{"compound": "spinel cadmium chromium sulfide", "space_group": "Fd-3m", "system": "FM spin arrangement", "method": "vdW-DF-cx", "highest spin magnetic moment among all atomic sites [μB]": 2.873, "experimental value": "CdCr2S4 (normal cubic spinel, Fd-3m): ordered moment = 3 μB (single crystal, for Cr, 2 K, SQUID magnetometry)"}
{"compound": "Cu2TlSe2", "space_group": "I4/mmm", "system": "(100) in-plane biaxial strain of +2.4%, no out-of-plane cell relaxation", "method": "LDA (VWN)", "DOS near E_F (about ±0.2 eV) [states/eV per atom]": 0.448}
{"compound": "Hf5MoC4", "space_group": "P-3m1", "system": "at p = 6 GPa", "method": "LAK", "DOS near E_F (about ±0.2 eV) [states/eV per atom]": 0.330}
{"compound": "SnGe3Te4", "space_group": "Cm", "system": "-1.5% (001) biaxial strain", "method": "GGA-PBEsol", "remark": "doubtful: the gap is so narrow that the bands may be inverted", "hole eff. mass (directional harmonic avg.) [m_0]": 0.113}
{"compound": "Mn2NiZnAl4", "space_group": "Pmmm", "system": "-4.5% (001) biaxial strain", "method": "GGA-PBE", "distance from Mn to its farthest first-shell neighbor [Å]": 2.682, "strain perpendicular to the (001) plane [%]": 7.629}
{"compound": "SnSi4C5", "space_group": "I-4m2", "method": "GGA-PBEsol", "average electron effective mass [m_0]": 0.29}
{"compound": "AlGa3N2P2", "space_group": "P3m1", "system": "+2.4% (0001) biaxial strain", "method": "WC", "total density of states (TDOS) at E_F [states/eV per atom]": 0.094}
{"compound": "MnP-type NiSi", "space_group": "Pnma", "system": "-2% uniaxial strain along [001]", "method": "GGA-PBEsol", "DOS near E_F (about ±0.2 eV) [states/eV per atom]": 0.266}